crystal & space group & system & functional & remark & result & lab value \\
\hline
orthorhombic AuPtLa$_{2}$ & Amm2, orthorhombic & +2.4% shear strain between [010] and [100] & PBEsol & - & density of electronic states g(E) within roughly 0.2 eV on either side of the Fermi level 0.815 states/eV per atom; strain energy 1.426 meV atom⁻¹; shearing stress (τ) 0.746 GPa & - \\
tetragonal GeO & P4/nmm, tetragonal & - & LDA & without LO-TO splitting & maximum zone-center phonon frequency (no LO-TO splitting) 518 cm-1 & - \\
tetragonal Al$_{2}$PAs & P$\bar{4}$m2, tetragonal & on the lattice of Ga2PAs & RPBE & without LO-TO splitting & maximum zone-center phonon frequency (no LO-TO splitting) 384 cm-1 & - \\
TlO4F & F-43m & - & PBEsol & - & density of electronic states g(E) within roughly 0.2 eV on either side of the Fermi level 2.305 states/eV per atom & - \\
rocksalt RbCl & - & - & GW (G₀W₀@PBE) & - & computed E$_{g}$^dir 7.949 eV & band gap = 8.5 eV \\
monoclinic AlSc$_{3}$InN$_{5}$ & Cm, monoclinic & - & PBEsol & - & volume per atom 11 Å³/atom & - \\
rhombohedral CuRh & R$\bar{3}$m, rhombohedral & - & PET-OMat-S (machine-learned potential) & - & relative total energy (Pmma phase taken as zero) -47.91 meV atom⁻¹ & - \\
TiV4Si3 & I4/mcm & -1.2% biaxial strain in the (001) plane & r²SCAN & - & computed bandgap energy 0.0 eV & - \\
GeBi$_{2}$Te$_{4}$ & - & 2D form, +2% uniaxial strain along a shortest lattice vector & PBE0@PBE & - & computed bandgap energy 1.2 eV & - \\
tetragonal GaYN$_{2}$ & P4/mmm, tetragonal & at 3 GPa & PET-OMAD-S (machine-learned potential) & - & Hill-averaged shear modulus G$_{H}$ 120.6 GPa; Hill Young's modulus E$_{H}$ 295.7 GPa; single-crystal elastic constant C11 358.3 GPa; single-crystal elastic constant C12 81.85 GPa; single-crystal elastic constant C13 97.32 GPa; single-crystal elastic constant C33 349.1 GPa & - \\
cubic Ni$_{2}$FeO$_{4}$ & Fd$\bar{3}$m, cubic & +1.6% biaxial strain in the (001) plane & PBE & doubtful & density of electronic states g(E) within roughly 0.4 eV on either side of the Fermi level 0.818 states/eV per atom; strain energy 1.295 meV atom⁻¹; mean in-plane stress (negative in compression) 1.743 GPa & - \\
orthorhombic GeSiSb$_{2}$Cl$_{2}$ & Pmm2, orthorhombic & - & r2SCAN+rVV10 & doubtful & density of electronic states g(E) within roughly 0.2 eV on either side of the Fermi level 0.356 states/eV per atom & - \\
cubic TaC & - & - & PBEsol & - & formation energy from the elements -0.7 eV per atom & formation enthalpy = -150.7 kJ/mol (fcc, 298 K) \\
orthorhombic TaBiSn$_{2}$O$_{6}$ & Pmm2, orthorhombic & - & PBE & - & CBM effective mass 0.62 m0 & - \\
orthorhombic SnGe & Pmma, orthorhombic & - & PBE & - & longest Sn–X distance (X = first-shell neighbor) 2.825 Å & - \\
tetragonal MoW$_{3}$O$_{12}$ & P4/mmm, tetragonal & - & r²SCAN & doubtful & orientationally averaged effective hole mass (harmonic average) 1.710 m0 & - \\
orthorhombic TiZr$_{3}$Se$_{8}$ & Pmm2, orthorhombic & - & SevenNet-0 (machine-learned potential) & doubtful: it relaxed to a cell whose proportions differ from the given one's by over 8% & lowest optical-branch frequency at the BZ center (negative for an imaginary mode) 29.26 cm-1 & - \\
wurtzite CuCl & P6$_{3}$mc, hexagonal & -1% uniaxial strain along [11-20] & PBE+D4 & - & strain energy 1.481 meV atom⁻¹; uniaxial stress (tension positive) -0.522 GPa & - \\
MoTe2 & P21/m & +1.5% biaxial strain in the (001) plane & PBE+D3(BJ) & - & density of electronic states g(E) within roughly 0.4 eV on either side of the Fermi level 0.379 states/eV per atom; strain energy 5.173 meV atom⁻¹; mean in-plane stress (negative in compression) 2.296 GPa & - \\
tetragonal ZnLiCsF$_{4}$ & P4/mmm, tetragonal & - & rVV10 & - & formation energy from the elements -2.6 eV per atom & - \\
cubic SnGeO$_{4}$ & F$\bar{4}$3m, cubic & - & MACE-MPA-0 (machine-learned potential) & - & formation energy from the elements -1.5 eV per atom & - \\
hexagonal Fe$_{6}$ZrGe$_{6}$ & P6/mmm, hexagonal & - & LDA (VWN) & - & density of electronic states g(E) within roughly 0.4 eV on either side of the Fermi level 1.064 states/eV per atom; spin polarization near E$_{F}$ -32.78 %; maximum atom-resolved spin moment 1.560 μB & ordered moment = 1.96 μB (for Fe, 2 K, powder neutron diffraction) \\
monoclinic Zn$_{5}$Mg$_{3}$O$_{8}$ & Pm, monoclinic & -1% uniaxial strain along [001] & PBEsol & - & volume per atom 12 Å³/atom & - \\
Sc3InN4 & Pm-3m & - & RPBE & without LO-TO splitting & maximum zone-center phonon frequency (no LO-TO splitting) 507 cm-1 & - \\
hexagonal Sn$_{4}$AlInP$_{2}$ & P$\bar{6}$m2, hexagonal & - & SevenNet-0 (machine-learned potential) & - & Hill-averaged shear modulus G$_{H}$ 12.25 GPa; Hill Young's modulus E$_{H}$ 33.21 GPa; single-crystal elastic constant C11 52.97 GPa; single-crystal elastic constant C12 34.27 GPa; single-crystal elastic constant C13 30.50 GPa; single-crystal elastic constant C33 49.64 GPa & - \\
Ag2Si2O5 & P2 & - & PBE & - & avg. NN distance at the Ag site (4 neighbors) 2.468 Å & - \\
orthorhombic VOF$_{3}$ & Pnc2, orthorhombic & -0.75% biaxial strain in the (100) plane & PBE+D3(BJ) & - & lattice constant a 4.885 Å; b lattice parameter 4.888 Å; unit cell dimension c 11.41 Å; ρ$_{calc}$ 3.023 g/cc; ⟨d$_{NN}$⟩ 1.777 Å; shortest bond length from F to its first coordination sphere 1.720 Å & unstrained VOF3 (phase not stated): density = 2.459 g/cm³ (293 K, pycnometry) \\
La2Ru3Pt3B4 & P6/mmm & - & PET-OMat-S (machine-learned potential) & - & volume per atom 14 Å³/atom & - \\
monoclinic Ni$_{2}$PtFe & P2/m, monoclinic & +2.25% biaxial strain in the (010) plane & WC & - & total magnetic moment per atom 1.2 μB per atom & - \\
Hf2SSe2Te & P3m1 & - & PBEsol & - & density of electronic states g(E) within roughly 0.2 eV on either side of the Fermi level 0.202 states/eV per atom & - \\
rocksalt AgCl & Fm$\bar{3}$m, cubic & +1.5% uniaxial strain along [110], other dimensions held & PBEsol+D3 & doubtful & orientationally averaged effective hole mass (harmonic average) 0.625 m0 & - \\
monoclinic RuPdSi$_{2}$ & P2$_{1}$/m, monoclinic & +2% biaxial strain in the (001) plane, other dimensions held & PBE & - & ⟨d$_{NN}$⟩ 2.455 Å; shortest bond length from Si to its first coordination sphere 2.433 Å; longest Si–X distance (X = first-shell neighbor) 3.185 Å & - \\